{"formula": "orthorhombic antimony(III) selenide", "xc": "r2SCAN meta-GGA", "remark": "without LO-TO splitting", "highest phonon wavenumber at q = 0 (without LO–TO splitting) [cm-1]": 234, "measured": "highest zone-centre phonon 213 cm⁻¹ (at 300 K, by Raman spectroscopy, on a single crystal)"}
{"formula": "magnesium aluminum oxide spinel", "sg": "Fd-3m, #227", "xc": "vdW-DF-cx", "remark": "without LO-TO splitting", "highest phonon wavenumber at q = 0 (without LO–TO splitting) [cm-1]": 745, "measured": "highest zone-centre phonon 768 cm⁻¹ (cubic spinel, single crystal, confocal Raman)"}
{"formula": "chalcopyrite CuInS2", "sg": "I-42d", "xc": "PET-MAD, harmonic, on a structure that the potential relaxed and DFT didn't", "remark": "without LO-TO splitting", "highest phonon wavenumber at q = 0 (without LO–TO splitting) [cm-1]": 316, "measured": "highest zone-centre phonon 328 cm⁻¹ (infrared spectroscopy)"}
{"formula": "rock salt magnesium sulphide", "xc": "revTPSS", "remark": "without LO-TO splitting", "highest phonon wavenumber at q = 0 (without LO–TO splitting) [cm-1]": 239, "measured": "highest zone-centre phonon 240 cm⁻¹ (infrared spectroscopy)"}
{"formula": "Cs2SO4", "sg": "Pnma", "xc": "AM05", "remark": "without LO-TO splitting", "highest phonon wavenumber at q = 0 (without LO–TO splitting) [cm-1]": 1116}
{"formula": "spinel LiTi2O4", "sg": "Fd-3m, #227", "xc": "r2SCAN meta-GGA", "remark": "without LO-TO splitting", "highest phonon wavenumber at q = 0 (without LO–TO splitting) [cm-1]": 639, "measured": "LiTi2O4 (Fd-3m): highest zone-centre phonon 625.4 cm⁻¹ (film, 294 K, polarised Raman scattering)"}
{"formula": "wurtzite AlN", "sg": "P63mc", "xc": "rVV10", "remark": "without LO-TO splitting", "highest phonon wavenumber at q = 0 (without LO–TO splitting) [cm-1]": 707, "measured": "AlN (F-43m): highest zone-centre phonon 646 cm⁻¹ (film, infrared spectroscopic ellipsometry)"}
{"formula": "WOCl4 (tungsten(VI) oxytetrachloride)", "sg": "I4, #79", "xc": "r2SCAN+rVV10", "remark": "without LO-TO splitting", "highest phonon wavenumber at q = 0 (without LO–TO splitting) [cm-1]": 820}
{"formula": "cubic spinel cadmium dichromium tetraoxide", "xc": "r2SCAN+D4", "remark": "without LO-TO splitting", "highest phonon wavenumber at q = 0 (without LO–TO splitting) [cm-1]": 697, "measured": "highest zone-centre phonon 647 cm⁻¹ (cubic spinel, single crystal, 290 K, Raman scattering)"}
{"formula": "Bi2MnTe4 (manganese bismuth telluride)", "sg": "R-3m, #166", "xc": "vdW-DF2", "remark": "without LO-TO splitting", "highest phonon wavenumber at q = 0 (without LO–TO splitting) [cm-1]": 131}
{"formula": "NaCl-type indium(II) telluride", "xc": "PET-MAD, harmonic, on a structure that the potential relaxed and DFT didn't", "remark": "without LO-TO splitting", "highest phonon wavenumber at q = 0 (without LO–TO splitting) [cm-1]": 80}
{"formula": "RbClO3 (rubidium chlorate)", "sg": "R3m, #160", "xc": "r2SCAN+D3", "remark": "without LO-TO splitting", "highest phonon wavenumber at q = 0 (without LO–TO splitting) [cm-1]": 946}
{"formula": "bismuthinite (bismuth trisulfide)", "xc": "rVV10", "remark": "without LO-TO splitting", "highest phonon wavenumber at q = 0 (without LO–TO splitting) [cm-1]": 279}
{"formula": "KTaO3 (potassium tantalum oxide)", "sg": "Pm-3m, #221", "xc": "revPBE", "remark": "without LO-TO splitting", "highest phonon wavenumber at q = 0 (without LO–TO splitting) [cm-1]": 487, "measured": "highest zone-centre phonon 838 cm⁻¹ (cubic perovskite, 295 K, infrared reflectance)"}
{"formula": "cubic zirconium oxide", "sg": "Fm-3m, #225", "xc": "r2SCAN+D3", "remark": "without LO-TO splitting", "highest phonon wavenumber at q = 0 (without LO–TO splitting) [cm-1]": 580, "measured": "ZrO2 (monoclinic, P21/c): highest zone-centre phonon 757 cm⁻¹ (highest Raman-active mode, Raman spectroscopy)"}
{"formula": "1T-vanadium(IV) selenide", "xc": "vdW-DF2", "remark": "without LO-TO splitting", "highest phonon wavenumber at q = 0 (without LO–TO splitting) [cm-1]": 262}
{"formula": "rock salt lead(II) telluride", "xc": "PBE0", "remark": "negative for an imaginary frequency, though too near zero to be told from a real one; without LO-TO splitting", "highest phonon wavenumber at q = 0 (without LO–TO splitting) [cm-1]": -14, "measured": "highest zone-centre phonon 31.69 cm⁻¹ (300 K, zone-centre TO phonon)"}
{"formula": "chalcopyrite copper iron disulfide", "xc": "r2SCAN0", "remark": "without LO-TO splitting", "highest phonon wavenumber at q = 0 (without LO–TO splitting) [cm-1]": 367}
{"formula": "perovskite potassium cobalt trifluoride", "sg": "Pm-3m, #221", "xc": "DFT (PBE)", "remark": "without LO-TO splitting", "highest phonon wavenumber at q = 0 (without LO–TO splitting) [cm-1]": 378, "measured": "highest zone-centre phonon 422.9 cm⁻¹ (infrared reflectivity fit)"}
{"formula": "KNb3O8 (potassium triniobate)", "sg": "Cmcm, #63", "xc": "AM05", "remark": "without LO-TO splitting", "highest phonon wavenumber at q = 0 (without LO–TO splitting) [cm-1]": 975}
{"formula": "rhombohedral Bi2Te3", "sg": "R-3m", "xc": "r2SCAN+rVV10, harmonic", "remark": "without LO-TO splitting", "highest phonon wavenumber at q = 0 (without LO–TO splitting) [cm-1]": 146, "measured": "highest zone-centre phonon 134 cm⁻¹ (tetradymite, Raman spectroscopy)"}
{"formula": "Nb2CAs MAX phase", "xc": "revTPSS", "remark": "without LO-TO splitting", "highest phonon wavenumber at q = 0 (without LO–TO splitting) [cm-1]": 629}
{"formula": "1T-zirconium(IV) selenide", "sg": "P-3m1, #164", "xc": "B3LYP", "remark": "it relaxed far from the starting structure; without LO-TO splitting", "highest phonon wavenumber at q = 0 (without LO–TO splitting) [cm-1]": 251}
{"formula": "rock salt rubidium fluoride", "sg": "Fm-3m, #225", "xc": "r2SCAN meta-GGA", "remark": "without LO-TO splitting", "highest phonon wavenumber at q = 0 (without LO–TO splitting) [cm-1]": 157, "measured": "highest zone-centre phonon 156 cm⁻¹ (far-infrared reflection)"}